Benchmark for defect chalcopyrite ZnGa2Te4

Lattice constant a
- calculated, GGA-PBEsol: 5.93 Å
- calculated, r²SCAN: 6.015 Å
- calculated, GGA-PBE: 6.066 Å
- experiment: 5.937 Å (defect chalcopyrite, 298 K, structure uncertain)
- experiment: 5.93 Å (X-ray powder diffraction)

Band gap
- calculated, SOGGA: 1.05 eV
- calculated, GLLB-SC: 1.60 eV
- calculated, GW (G₀W₀@r2SCAN): 2.08 eV
- calculated, LDA: 0.84 eV
- calculated, DD-r2SCANH with spin-orbit coupling: 1.64 eV
- calculated, QSGW with the vertex: 2.00 eV
- calculated, PBE+D4: 1.13 eV
- calculated, GGA-PBE: 1.01 eV
- calculated, r²SCAN: 1.49 eV
- calculated, GGA-PBEsol: 0.93 eV
- calculated, HSE: 1.80 eV
- calculated, WC: 0.91 eV
- calculated, DD-RSH-CAM with spin-orbit coupling: 1.68 eV
- calculated, HSE06@PBE: 1.58 eV
- experiment: 1.35 eV (defect chalcopyrite, 298 K, structure assignment uncertain)

Lattice constant c
- calculated, GGA-PBE: 12.02 Å
- calculated, GGA-PBEsol: 11.78 Å
- calculated, r²SCAN: 11.89 Å
- experiment: 11.87 Å (defect chalcopyrite, 298 K, structure uncertain)

Density
- calculated, HSE06+D3: 5.88 g/cm³
- calculated, r2SCANh: 5.53 g/cm³
- calculated, r2SCAN+rVV10: 5.64 g/cm³
- calculated, HSEsol: 5.72 g/cm³
- calculated, GGA-PBE: 5.369 g/cm³
- calculated, HSE: 5.48 g/cm³
- calculated, r²SCAN: 5.51 g/cm³
- calculated, GGA-PBEsol: 5.734 g/cm³
- experiment: 5.67 g/cm³ (defect chalcopyrite, structure type marked uncertain)